## zinc-blende InN, Se_N defect, sublattice concentration 1/16
PET-OMat-S (machine-learned potential) results
ΔE_sub: -0.21 eV

## WFeCo2 (P4/mmm), Cu substituting for Fe, 1 in 8
r²SCAN results
length of lattice vector a: 3.548 Å
unit-cell edge length c: 3.602 Å
average bond length at the dopant site (12 nearest neighbors): 2.546 Å
relative variation of the volume per atom: 0.434 %

## CaScSe₂ (P4/mmm), Hf_Ca defect, sublattice concentration 1/8
SCAN+rVV10 results
remark: doubtful: it includes the strain energy of another functional's geometry
ΔE_sub: 2.63 eV

## CoPtCu₂ (P4mm), (110) face, thickness t = 5.6 Å
HISS results
net spin moment: 0.65 μB/atom

## CsCr5Se8 (C2/m), neutral Se vacancy (site 4 of 4), 28-atom cell
optPBE-vdW results
computed energy gap between occupied and unoccupied states: 0.000 eV

## hexagonal CdS, Ca_Cd defect, sublattice concentration 1/18
HSE results
computed largest eigenvalue gap in the neighborhood of the Fermi level: 2.304 eV
computed energy gap between occupied and unoccupied states: 2.304 eV
expt.: undoped CdS (P63mc): band gap 2.42 eV

## HgZnS2 (Pna21)
HSE results
formation energy from the elements: -0.60 eV atom⁻¹

## Ga₄SbP₃ (P6₃mc)
DFT-LDA results
remark: doubtful: it includes the strain energy of another functional's geometry
formation energy from the elements: -0.28 eV atom⁻¹